DFT results

crystal & space group & system & functional & remark & result & observed \\
\hline
Cd$_{2}$AsI & - & two-dimensional crystal, on the lattice of Cd2AsBr & PET-OMat-S (machine-learned potential) & - & softest optical mode frequency at q = 0 (negative if unstable) 32.38 cm-1 & - \\
CoNiAl$_2$ & P4/mmm & - & LAK & doubtful: it includes the strain energy of another functional's geometry & formation energy from the elements -0.5 eV/atom & - \\
RuNbO4 & Cmmm & +1.2% uniaxial strain along [100] & PBE & - & calculated VBM–CBM gap 0.0 eV & - \\
Mg3SeTe2 & Imm2 & +0.75% biaxial strain in the (010) plane & r²SCAN & - & softest optical mode frequency at q = 0 (negative if unstable) 56.16 cm-1 & - \\
LaGd$_3$O$_6$ & P3m1 & - & MACE-MPA-0 (machine-learned potential) & - & formation energy from the elements -3.6 eV/atom & - \\
SnZrBi$_2$Br$_2$ & - & nanosheet & HSE06 & doubtful: this k-mesh is coarse for a metal & vacuum work function 4.6 eV & - \\
WTi$_3$Te$_8$ & P-6m2 & - & optB86b-vdW & - & calculated VBM–CBM gap 0.0 eV & - \\
rocksalt CaO & - & - & r²SCAN+D3(BJ) & - & Voigt-Reuss-Hill Poisson ratio ν$_{VRH}$ 0.215; polycrystalline longitudinal elastic wave velocity v$_l$ 8.300 km s⁻¹; transverse elastic wave velocity in the polycrystal 5.001 km s⁻¹; Debye temperature (elastic) 687.7 K & Poisson's ratio 0.21 (lime), longitudinal speed of sound 8.118 km/s (rock salt, 298 K, Hill average of single-crystal constants, ultrasonic pulse), transverse speed of sound 4.812 km/s (lime, polycrystal, 298 K, 98% dense, ultrasonic interferometry), Debye temperature 670 K (298 K, from elastic constants) \\
face-centered cubic Ac & - & - & optB86b-vdW & doubtful & average band velocity magnitude at E$_F$ 3.826 10⁵ m/s & - \\
Cu$_2$PdSn & Fm-3m & - & PBEsol & - & density of states N(E) averaged over approximately E$_F$ ± 0.2 eV 0.331 states/eV per atom; average band velocity magnitude at E$_F$ 9.734 10⁵ m/s & - \\
CdHgS$_2$ & P-4m2 & shear strain of +4.5% between the [110] and [001] directions & Stillinger-Weber (force field) & - & strain energy per atom 5.907 meV atom⁻¹; shear stress 1.681 GPa & - \\
CdHgZn2S4 & P3m1 & +1.2% biaxial strain in the (0001) plane & PBEsol & - & out-of-plane strain ε$_⊥$ for the (0001) orientation -0.882 % & - \\
AlPb$_2$VO$_6$ & Amm2 & - & LDA & - & V/N 11 Å³ per atom & - \\
willemite-II Si$_3$N$_4$ & - & -1% axial strain in the [111] direction & LDA & - & V/N 9 Å³ per atom & unstrained Si3N4 (P63/m): volume 10.40 Å³/atom (295 K, diffraction) \\
monoclinic InGaO$_3$ & C2/m & - & LDA & doubtful: it includes the strain energy of another functional's geometry & formation energy from the elements -1.9 eV/atom & - \\
TaNbRu2 & Pmmm & - & PW91 & doubtful: it includes the strain energy of another functional's geometry & formation energy from the elements -0.3 eV/atom & - \\
LaLuO$_3$ & R-3c & - & r²SCAN & - & harmonic mean of the directional hole effective masses 0.973 mₑ & - \\
CsNaO$_8$I$_2$ & R-3m & - & revPBE+D3(BJ) & - & electron effective mass m* 0.70 mₑ & - \\
TiNiSi & P-62m & - & PBEsol & - & density of states N(E) averaged over approximately E$_F$ ± 0.2 eV 0.631 states/eV per atom & - \\
RuCo$_3$GeSi$_3$ & R3 & - & r²SCAN & - & density of states N(E) averaged over approximately E$_F$ ± 0.2 eV 0.367 states/eV per atom; spin polarization ratio near the Fermi energy -49.58 %; highest spin moment of any atom 0.458 Bohr magnetons & - \\
SrZrO$_3$ & Pm-3m & under 5 GPa pressure & HSE06 & - & calculated smallest valence-to-conduction band gap at the same k-point 5.319 eV & - \\
KTiOSe & Pmm2 & (100)-plane biaxial strain: -0.75% & PBEsol & - & magnetic moment per atom 0.2 Bohr magnetons per atom & - \\
LaCo$_2$Ge$_2$ & I4/mmm & - & PBEsol & - & density of states N(E) averaged over approximately E$_F$ ± 0.2 eV 0.825 states/eV per atom & - \\
CoAg$_2$Al$_3$ & P3m1 & - & EAM (force field) & doubtful: it relaxed to a cell whose proportions differ from the given one's by over 8% & B$_0$ 102 GPa & - \\
Zr$_2$SeS & Imm2 & in the unit cell of Ti$_2$SeS & LDA & - & density of states N(E) averaged over approximately E$_F$ ± 0.2 eV 0.143 states/eV per atom & - \\
S & P3121 & - & r²SCAN & - & softest optical mode frequency at q = 0 (negative if unstable) 98.81 cm-1 & - \\
ordered MgS$_{0.25}$Se$_{0.25}$Te$_{0.5}$ & P$\bar{4}$2m & - & PBEsol+D3(BJ) & doubtful: it includes the strain energy of another functional's geometry & formation energy from the elements -1.0 eV/atom & - \\
MgCd$_2$ZnO$_4$ & P3m1 & - & PBEsol & - & harmonic mean of the directional hole effective masses 0.276 mₑ; G$_{VRH}$ 26.55 GPa; E$_{VRH}$ 73.82 GPa; single-crystal elastic constant C11 141.2 GPa; single-crystal elastic constant C12 87.63 GPa & - \\
Ga$_3$N$_2$As & I-4m2 & (100)-plane biaxial strain: -3% & PBE & - & density of states N(E) averaged over approximately E$_F$ ± 0.2 eV 0.091 states/eV per atom; strain energy per atom 19.83 meV atom⁻¹; mean in-plane stress σ$_∥$ (positive = tensile) -7.037 GPa & - \\
Na$_3$OCl & Pm-3m & (111)-plane biaxial strain: -1% & PBEsol & - & V/N 18 Å³ per atom & unstrained Na3OCl (Pm-3m): volume 18.18 Å³/atom (diffraction) \\
PbZnSSe & Pmm2 & - & PET-OMat-S (machine-learned potential) & - & formation energy from the elements -0.5 eV/atom & - \\
PdCu7 & Pmm2 & - & PBE & - & V/N 12 Å³ per atom & - \\